Computed values

| compound | space group | case | method | remark | calculated bandgap [eV] | measured |
|---|---|---|---|---|---|---|
| beryllium aluminate | P63mc | - | PBE0 | - | 9.37 | BeAl2O4 (Pnma): band gap = 9.0 eV (single crystal, 300 K, estimate from VUV reflection and luminescence excitation spectra) |
| Ni2VReO6 | R3 | - | r2SCAN | - | 0.00 | - |
| MgCdS2 | I-42d | - | HSEsol | - | 3.17 | - |
| LuPt2Sn | P63/mmc | - | PBE | - | 0.00 | - |
| Cs3Ag(CN)2 | P-3m1 | - | HSE06 | - | 2.56 | - |
| CsCdBr3 | P63/mmc | - | HSEsol | - | 4.10 | optical gap = 4.1 eV (experimental value quoted from earlier work) |
| MnCoRhGe | F-43m | - | PBE | - | 0.00 | - |
| silver tetrafluoroaurate | I4/mcm | start: HSE06 | GW (G0W0 from HSE06) | - | 3.91 | - |
| Lu2BiO4I | P4/nmm | - | PBE | - | 1.92 | - |
| Ba2PbTiO6 | Fm-3m | - | HSE06 with spin-orbit coupling | - | 3.10 | - |
| LiVN2 | P4/nmm | - | HSE06 | - | 0.78 | - |
| Pd2IBrCl2 | Pc | - | HSE06 | - | 1.48 | - |
| NaAs | P212121 | - | r²SCAN+rVV10 | - | 0.87 | - |
| anti-CdI2-type dititanium oxide | - | - | r²SCAN+rVV10 | - | 0.00 | - |
| Th3SiN | Cmcm | - | r2SCAN | - | 0.00 | - |
| Pr2(CN2)3 | C2/m | - | HSE06 | 4f levels left out | 3.65 | - |
| MgHfN2 | R-3m | - | r²SCAN+rVV10 | - | 1.54 | - |
| Cs6AuO2I | P-6m2 | - | HSE06 | - | 2.64 | - |
| manganese carbodiimide | Pnma | - | HSE06 | - | 4.00 | MnCN2 (R-3m): band gap = 3.4 eV (powder, 295 K, N K-edge X-ray emission and absorption) |
| GdCu2I5 | C2/c | - | r²SCAN+rVV10 | - | 1.55 | - |
| potassium bisulfate | P21 | - | HSE06 | - | 7.67 | - |
| CdGa4Sb4S | R3m | - | r²SCAN+rVV10 | - | 0.41 | - |
| alpha-V2O5 | Pmmn | - | HSE06 | - | 3.33 | band gap = 2.23 eV |
| GdIrSn | P-62m | - | PBE | - | 0.00 | - |
| BaCuScTe2S | Cmcm | - | HSE06 | - | 1.08 | - |
| Sr3AsF3 | Pm-3m | - | r²SCAN+rVV10 | - | 1.90 | - |
| Ni3TeO6-type Mn2ScSbO6 | - | - | HSE06 | - | 3.42 | - |
| potassium cyanate | Ima2 | - | HSE06 | - | 6.36 | - |
| Mg2RuH4 | Cmcm | - | HSE06 | - | 1.62 | - |
| LiBa2InS4 | I-4 | - | HSE06 | - | 3.31 | LiBa2InS4 (P21/c): band gap = 3.05 eV (diffuse reflectance) |
| KAuI3 | I4/mmm | - | HSE06 | - | 0.60 | - |
| Rb2CdSiS4 | I-42m | - | HSEsol | - | 4.08 | - |